compound	space group	system	functional	result	experiment
GaSc2N3	I4/mmm	-	GGA-PBE	volumetric mass density 5.044 g/cc; avg. NN distance r_NN 2.175 Å; cell parameter a 3.160 Å; cell length c 13.29 Å; average nearest-neighbor distance at the 6-coordinate Ga site 2.217 Å	-
cobalt digermanide	Cmce	-	r²SCAN	volumetric mass density 8.007 g/cc; avg. NN distance r_NN 2.447 Å; cell parameter a 10.81 Å; b-axis lattice constant 5.598 Å; cell length c 5.600 Å; average nearest-neighbor distance at the 9-coordinate Co site 2.460 Å	CoGe2 (face-centered orthorhombic): density = 7.5 g/cm³
B1 sodium fluoride	-	-	GGA-PBEsol	volumetric mass density 2.806 g/cc; avg. NN distance r_NN 2.316 Å; cell parameter a 4.632 Å; average nearest-neighbor distance at the 6-coordinate F site 2.316 Å	density = 2.839 g/cm³ (halite, from X-ray cell), a = 4.623 Å (rocksalt)
NiPtCu6	Fm-3m	-	GGA-PBE	volumetric mass density 10.66 g/cc; avg. NN distance r_NN 2.596 Å; cell parameter a 7.342 Å; average nearest-neighbor distance at the 12-coordinate Ni site 2.596 Å	-
AsAlNSb	R3m	-	GGA-PBEsol	volumetric mass density 4.889 g/cc; avg. NN distance r_NN 2.163 Å; cell parameter a 4.028 Å; cell length c 17.24 Å; average nearest-neighbor distance at the 3-coordinate As site 2.330 Å	-
WMnP2Br2	P-6m2	-	rev-vdW-DF2	volumetric mass density 5.437 g/cc; avg. NN distance r_NN 2.536 Å; cell parameter a 3.672 Å; cell length c 12.04 Å; average nearest-neighbor distance at the 6-coordinate Mn site 2.707 Å	-
CaFe4O8	R-3m	-	GGA-PBE	volumetric mass density 4.243 g/cc; avg. NN distance r_NN 1.954 Å; cell parameter a 5.624 Å; cell length c 16.78 Å; average nearest-neighbor distance at the 6-coordinate Fe site 1.922 Å	-
PbSrTi2O6	I-42m	-	GGA-PBE	volumetric mass density 6.550 g/cc; avg. NN distance r_NN 2.122 Å; cell parameter a 5.581 Å; cell length c 7.920 Å; average nearest-neighbor distance at the 6-coordinate Ti site 1.979 Å	-
KCuO	I4/mmm	-	r²SCAN	volumetric mass density 3.350 g/cc; avg. NN distance r_NN 2.117 Å; cell parameter a 9.257 Å; cell length c 5.489 Å; average nearest-neighbor distance at the 4-coordinate K site 2.728 Å	a = 9.35, c = 5.44 Å (diffraction); KCuO (KAgO type, I-4m2): density = 3.32 g/cm³ (X-ray density)
TlLiOS	P4/nmm	-	PBE+D3(BJ)	volumetric mass density 6.804 g/cc; avg. NN distance r_NN 2.333 Å; cell parameter a 3.935 Å; cell length c 8.175 Å; average nearest-neighbor distance at the 4-coordinate Tl site 2.269 Å	-
Ag2NiSn	F-43m	-	GGA-PBEsol	volumetric mass density 10.12 g/cc; avg. NN distance r_NN 2.757 Å; cell parameter a 6.367 Å; average nearest-neighbor distance at the 8-coordinate Ag site 2.757 Å	-
Sc2InAlN4	R3m	R3m order with 20% unlike pairs	GGA-PBEsol	volumetric mass density 5.515 g/cc; avg. NN distance r_NN 2.186 Å	-